Calculated properties

compound  symmetry  case  theory  remark  result  experimental value
copper nitride  Pm-3m, no. 221  sodium-on-copper substitution (Na_Cu), 1 out of 24  HSE06  -  energy of substitution -0.01 eV  -
(100)-oriented VW surface  Cmmm, no. 65  13.8-Å-thick slab  r2SCAN+D3(BJ)-ATM  -  work function 3.66 eV  -
HfZrAs2S2  C2  P substituting for As, 1 in 10  HSE06  -  energy of substitution -0.16 eV  -
Zr3Te2Se  Cmcm, no. 63  -  r2SCAN  -  K0 101 GPa  -
CaPb3Ge2O8  C2  -  PBEsol0  -  atomic volume 14.8 Å^3/atom  -
ZnO  P3m1  Ag substituting for Zn (site 6 of 6), 16.7% Ag  PBEsol+D3(BJ)  -  net spin magnetisation per cell 1 μB; largest on-site spin moment 0.352 μB  -
SrBiO2Br  P2_1/m, no. 11  -  r2SCAN+D3(BJ)-ATM  -  atomic volume 22.8 Å^3/atom  SrBiO2Br (Cmcm): volume 20.88 Å³/atom (diffraction)
Ni2GaGe2  Pmmn  (100) surface, 8.0 Å film  HISS+SOC  -  theoretical band gap 0.00 eV  -
Hf2TiSi2  P4/mbm, no. 127  -  PBEsol  -  formation energy -0.86 eV atom⁻¹  -
Pd7BiAs2  Fmmm, no. 69  -  PBEsol  -  DOS near EF (about ±0.4 eV) 0.470 states/eV per atom  -
Mg4Pt5Sn6  Cm, no. 8  -  HSE03  -  DOS near EF (about ±0.4 eV) 0.353 states/eV per atom  -
La3MoW2N6  C2/m, no. 12  -  PBEsol  doubtful: it relaxed to a cell whose proportions differ from the given one's by over 8%  formation energy -1.16 eV atom⁻¹  -